DFT results

- chalcopyrite CuAlTe2: r2SCAN volume 27.4 Å³ per atom
- romarchite (SnO): SCAN lattice constant a 3.803 Å, lattice constant c 4.883 Å [experiment: a = 3.77 Å (tetragonal)]
- zinc blende CuCl: MS2 volume 19.3 Å³ per atom [experiment: volume 19.90 Å³/atom (diffraction)]
- α-Bi2O2(SeO3): BLYP lattice constant a 11.999 Å, lattice constant b 17.090 Å, lattice constant c 5.647 Å [experiment: a = 11.425, b = 16.244, c = 5.487 Å (293 K, diffraction, on the paper's own axes)]
- BaMgF4 (space group Cmc21): LDA energy of formation -3.96 eV per atom
- SrZrO3 (space group Pnma): r2SCANh energy of formation -3.61 eV per atom [experiment: formation enthalpy -1767.3 kJ/mol (298 K)]
- zinc blende BSb: r2SCAN+D4 calculated least direct gap 2.94 eV
- L12 CrPt3 (space group Pm-3m): HSE06 (remark: in its own antiferromagnetic order) net moment 0.00 μB per atom [experiment: net moment 0.63 μB/atom (from the magnetisation, on an annealed alloy)]
- yttrium aluminum garnet (Y3Al5O12): PBE0 isotropic shear modulus 113 GPa, isotropic Young's modulus 283 GPa, isotropic Poisson's ratio 0.247, elastic constant C11 334 GPa, elastic constant C12 113 GPa, elastic constant C13 113 GPa [experiment: shear modulus 113 GPa, Young's modulus 280 GPa (garnet, single crystal, average from measured elastic constants, Brillouin scattering), Poisson's ratio 0.25 (single crystal, 295 K, from measured single-crystal elastic constants), C11 328.1 GPa (cubic, single crystal, 298 K), C12 110.7 GPa (ultrasonic velocities)]
- hcp Tb (space group P63/mmc): HSE06 (remark: 4f moments left out) net moment 0.67 μB per atom [experiment: saturation moment per atom 9.34 μB (hcp, 0 K)]
- zinc blende GaN (space group F-43m): optB88-vdW lattice constant a 4.543 Å [experiment: a = 4.5 Å (zincblende, 298 K)]
- 2H-GaS: revPBE+D3 static permittivity 9.0 [experiment: static permittivity 8.63 (average over crystal directions)]
- KYbSiS4 (space group P21): r2SCAN lattice constant a 6.398 Å, lattice constant b 6.619 Å, lattice constant c 8.540 Å, cell angle β 107.35 degrees [experiment: a = 6.316, b = 6.557, c = 8.571 Å (single crystal, 298 K, single-crystal X-ray diffraction, on the paper's own axes)]
- sylvanite AgAuTe4: r2SCAN+rVV10, corrected for spin-orbit coupling calculated band gap 0.00 eV [experiment: band gap 0 eV (metallic, no gap)]
- rhombohedral BiFeO3 (space group R3c): optB88-vdW volume 12.5 Å³ per atom [experiment: volume 12.46 Å³/atom (298 K, diffraction)]
- AlCl3 (space group C2/m): HSE06 calculated band gap 6.94 eV
- Zn2GeO4 (space group R-3): r2SCAN+D3 lattice constant a 14.204 Å, lattice constant c 9.496 Å [experiment: a = 14.22, c = 9.48 Å]
- spinel ZnCr2S4: BLYP bulk modulus 76 GPa [experiment: bulk modulus 96 GPa (300 K, synchrotron powder XRD in a diamond anvil cell with helium)]
- Na2O2 (space group P-62m): LAK lattice constant a 6.125 Å, lattice constant c 4.401 Å [experiment: a = 6.22, c = 4.47 Å]
- LBO (LiB3O5): r2SCAN lattice constant a 8.384 Å, lattice constant b 7.346 Å, lattice constant c 5.188 Å [experiment: a = 8.446, b = 7.375, c = 5.175 Å (223 K, diffraction, on the paper's own axes)]
- Ba2CuTeO6 (space group C2/m): rev-vdW-DF2 energy of formation -1.94 eV per atom
- zinc-blende BeS (space group F-43m): PBEsol energy of formation -1.09 eV per atom [experiment: formation enthalpy -233 kJ/mol (298 K, thermochemical tables)]
- B20 RuGe (space group P213): rev-vdW-DF2 lattice constant a 4.869 Å [experiment: a = 4.846 Å (FeSi type, x-ray diffraction)]
- spessartine garnet Mn3Al2Si3O12: revPBE+D3 (remark: D3 may have made this false) spin moment of Mn 4.25 μB
- 3R-LaCuO2: B3LYP volume 18.6 Å³ per atom [experiment: volume 18.10 Å³/atom (diffraction)]
- perovskite KTaO3, single point on the r2SCAN geometry: HSE06 with spin-orbit coupling calculated least direct gap 4.02 eV [experiment: smallest direct gap 4.15 eV (295 K, spectroscopic ellipsometry)]
- normal spinel MgAl2O4: r2SCAN (remark: of the electrons alone, at long wavelengths) refractive index 1.70, birefringence 0.000 [experiment: refractive index 1.72 (mean index)]
- zinc-blende CdTe (space group F-43m), on the r2SCAN+rVV10 structure: r2SCAN+rVV10 with independent particles and r2SCAN+rVV10's gap (remark: at long wavelengths) refractive index 2.79, birefringence 0.000 [experiment: refractive index 2.7 (at 3000 nm)]
- 3R-CuGaO2: PBEsol (remark: the highest polar mode's) TO phonon at Γ 620 cm⁻¹
- monoclinic Ga2S3 (space group Cc): PBE0 highest phonon at Γ with LO-TO splitting 439 cm⁻¹ [experiment: Ga2S3 (γ, F-43m): zone-centre LO phonon 10.8 THz, or 360 cm⁻¹ (298 K, infrared reflectivity)]
- RbTi2(PO4)3 (space group R-3c): r2SCAN0 calculated band gap 5.63 eV
- CsCuS6 (space group P-1): BLYP (remark: it relaxed far from the starting structure) volume 49.3 Å³ per atom [experiment: volume 25.24 Å³/atom (diffraction)]